| crystal | space group | method | result | experimental value |
|---|---|---|---|---|
| Y5W2O12 | C2/m | r²SCAN+U | mean atomic volume 13.2 Å3/atom | - |
| Hf3Re2N | P4132 | DFT-r2SCAN | bulk modulus 228 GPa | - |
| ZnTa2O6 | P-3 | DFT-r2SCAN | mean atomic volume 11.6 Å3/atom | ZnTa2O6 (Pbcn): volume 11.32 Å³/atom (diffraction) |
| Ti3PtN(100) surface | Pm-3m | DFT-r2SCAN | γ_surf 2.25 J m⁻² | - |